Simulation summary

When ZnCa2C3N6 [#12] (at a pressure of 16 GPa) is calculated with HISS+SOC, the theoretical minimum direct band gap is 5.774 eV.
We ran HSE on AuBiS2 (gold bismuth sulfide) [#166] (ε_biax = +1.5% in the (0001) plane, all other strains zero) and found that its theoretical minimum direct band gap is 2.216 eV, its strain energy Es is 3.589 meV per atom and its mean in-plane stress σ∥ (positive = tensile) is 1.296 GPa.
When BaSrBi2O2Se3 [Cm] is calculated with HSE, the theoretical minimum direct band gap is 1.870 eV.
We ran HSE on CaSbO2Cl [#11] and found that its theoretical minimum direct band gap is 4.905 eV.
We ran HSE on the Ba-Sr-Pb compound BaSrPb [#216] and found that its theoretical minimum direct band gap is 0.683 eV and its orientationally averaged effective hole mass (harmonic average) is 0.511 mₑ.
We ran DSH on rubidium silicide [#189] and found that its theoretical minimum direct band gap is 2.636 eV.
When InGaAlN3 (indium gallium aluminum nitride) [#156] (at a pressure of 5 GPa) is calculated with LMBJ, the theoretical minimum direct band gap is 1.882 eV.
When zinc silicon nitride [#160] (at a pressure of 2.5 GPa) is calculated with DSH, the theoretical minimum direct band gap is 2.362 eV.
We ran HSE on YCuTe2 (yttrium copper telluride) [#156] and found that its theoretical minimum direct band gap is 2.198 eV.
When In5P4Sb [R3m] is calculated with HISS, the theoretical minimum direct band gap is 0.227 eV.
We ran HSE on Pb3Hf2TiO9 (lead hafnium titanium oxide) [#156] and found that its theoretical minimum direct band gap is 4.011 eV.
When CdCu2GeTe4 [#121] (at a pressure of 1.5 GPa) is calculated with r2SCAN0 (remark: doubtful), the theoretical minimum direct band gap is 1.534 eV.
When ordered ZnSn0.75Ge0.25N2 [#1] (at a pressure of 10 GPa) is calculated with HSE, the theoretical minimum direct band gap is 1.992 eV.
When InAl2N3 (indium aluminum nitride) [#119] (+3% strain along [110], no Poisson relaxation) is calculated with GGA-PBEsol, the theoretical minimum direct band gap is 1.533 eV.
When H4SnNCl3 [#146] is calculated with sX-LDA, the theoretical minimum direct band gap is 2.186 eV.
When rubidium iodate [#160] is calculated with HSE, the theoretical minimum direct band gap is 4.232 eV. Experimentally, RbIO3 (R3m) has an optical gap of 4.0 eV (at an unstated temperature).
We ran r2SCAN+rVV10 on Cs2SrCdBr6 [Fm-3m] and found that its theoretical minimum direct band gap is 3.621 eV.
We ran DD-RSH-CAM on KY2NbO6 (potassium yttrium niobium oxide) [#12] and found that its theoretical minimum direct band gap is 7.021 eV.
When YWN3 [Pm] is calculated with HSE, the theoretical minimum direct band gap is 1.598 eV and the orientationally averaged effective hole mass (harmonic average) is 0.451 mₑ.
We ran HISS on GaAl5As5Sb [P3m1] and found that its theoretical minimum direct band gap is 1.275 eV.
When Al2Se5 (aluminum selenide) [#87] is calculated with evGW0@r2SCAN, the theoretical minimum direct band gap is 2.948 eV.
We ran HSE on ordered Sc0.75Ga0.25N [#139] (at a pressure of 10 GPa) and found that its theoretical minimum direct band gap is 1.564 eV.
When PdSn2TeS4Se [#1] is calculated with HLE17, the theoretical minimum direct band gap is 0.995 eV.
We ran DD-RSH-CAM on ScPOTeSe2 [#1] and found that its theoretical minimum direct band gap is 2.127 eV.